DFT results

Measurements on WS2 (single-layer 2H, P63/mmc) find a hole mass of 0.45 m_e (monolayer, doped, 85 K, ARPES). With DFT (LDA), we obtain for 3R-WS2 [R3m] (+2% uniaxial strain along [0001]) a hole conductivity effective mass (directional harmonic mean) of 0.695 m₀, an E_strain of 0.791 meV/atom and a stress along the uniaxial loading direction (positive for tension) of 0.693 GPa.
Calculations on Ba2SrSi6N2O12 [No. 143] with DFT-PBEsol yield a hole conductivity effective mass (directional harmonic mean) of 1.979 m₀.
Calculations on NaInPI [R3m] with DFT (r2SCAN) yield a hole conductivity effective mass (directional harmonic mean) of 0.345 m₀.
Calculations on AgSbSn2O6 [R3] with TPSS (remark: doubtful) yield a hole conductivity effective mass (directional harmonic mean) of 3.673 m₀.
Calculations on 3R-CuRhO2 with DFT-PBE yield a hole conductivity effective mass (directional harmonic mean) of 2.088 m₀.
With DFT-PBEsol, we obtain for RuS2 [No. 205] (lattice fixed to that of RuSe2) a hole conductivity effective mass (directional harmonic mean) of 1.135 m₀.
With DFT-PBEsol, we obtain for alpha-Si3N4 (remark: doubtful) a hole conductivity effective mass (directional harmonic mean) of 1.377 m₀.
Calculations on MgZn3O4 [No. 25] (+1.6% [100] uniaxial strain, lateral dimensions fixed) with DFT-PBEsol (remark: doubtful) yield a hole conductivity effective mass (directional harmonic mean) of 0.601 m₀.